First-principles data

Crystal; Symmetry; Case; Theory; Remark; Result; expt.
RhNbSi; F-43m, No. 216; lattice fixed to that of NbRhGe; RS-DDH; -; calculated band gap 0.8 eV; -
AgSO4; P-1, No. 2; +3% (010) biaxial strain, out-of-plane dimension fixed; AM05; -; density of states within about 0.4 eV of the Fermi level 0.319 states/eV per atom; -
RhZr2Mg; P4mm, No. 99; at 6 GPa; r2SCAN meta-GGA; -; "lattice constant a 3.206 Å; lattice constant c 7.240 Å; density 6.911 g/cm³; mean distance to the nearest neighbour 2.812 Å"; -
Al2GaBN4; I-42m, No. 121; -; r2SCAN meta-GGA; without LO-TO splitting; highest zone-center phonon frequency 808 cm-1; -
HfBe5; P6/mmm, No. 191; -; SevenNet-l3i5 (machine-learned potential); -; formation energy -0.3 eV/atom; -
Mg2HgBeSe4; R3m, No. 160; -; MACE-MPA-0 (machine-learned potential); -; bulk modulus 50 GPa; -
Cd2Pt; Fm-3m, No. 225; -; SCAN; -; volume 21 Å³/atom; -
MgB; R-3m, No. 166; -; r2SCAN+rVV10; -; "resistivity times mean free path, ρλ (in the basal plane) 11.49 10⁻¹⁶ Ω m²; resistivity times mean free path, ρλ (along c) 19.17 10⁻¹⁶ Ω m²"; -
half-Heusler PtScSb; F-43m, No. 216; (110) plane strained biaxially by -2%; PET-MAD-S 1.6 (machine-learned potential); -; "mean lattice thermal conductivity at 300 K 14.54 W/(m K); mean lattice thermal conductivity at 300 K with a single isotope of each element 14.63 W/(m K)"; -
YLaMg4; F-43m, No. 216; -; GGA-PBEsol; -; volume 26 Å³/atom; -
h-BN-type MgO; -; at 4 GPa; PET-OMat-S (machine-learned potential); -; "mean lattice thermal conductivity at 300 K 79.27 W/(m K); lattice thermal conductivity across the c axis at 300 K 56.76 W/(m K); lattice thermal conductivity along the c axis at 300 K 124.3 W/(m K); mean lattice thermal conductivity at 300 K with a single isotope of each element 85.75 W/(m K)"; MgO (Fm-3m) at ambient pressure: thermal conductivity 53 W/(m K) (300 K, time-domain thermoreflectance), thermal conductivity 40 W/(m K) (ceramic, 298 K, approximate typical value, dense, fine-grained)
CsKRb2Mg4Bi4; I4mm; on the lattice of CsKRb2Mg4Sb4; GGA-PBEsol; -; lowest optical phonon at the zone centre (negative if imaginary) 50.11 cm⁻¹; -
IrGe2; I4/mcm; -; MS-PBEl; -; "density of states within about 0.2 eV of the Fermi level 0.338 states/eV per atom; energy relative to the Fm-3m structure 83.31 meV/atom"; -
SrKI3; Cmcm, No. 63; at 2 GPa; r2SCAN meta-GGA; without LO-TO splitting; highest zone-center phonon frequency 154 cm-1; -
Rb2CsBr3; P-3m1, No. 164; lattice fixed to that of CsRb2Cl3; PET-MAD-S 1.6 (machine-learned potential); without LO-TO splitting; highest zone-center phonon frequency 124 cm-1; -
VInCaF6; P312, No. 149; uniaxial strain ∥ [0001]: -2.25%; HSE06 hybrid DFT; -; calculated band gap 3.4 eV; -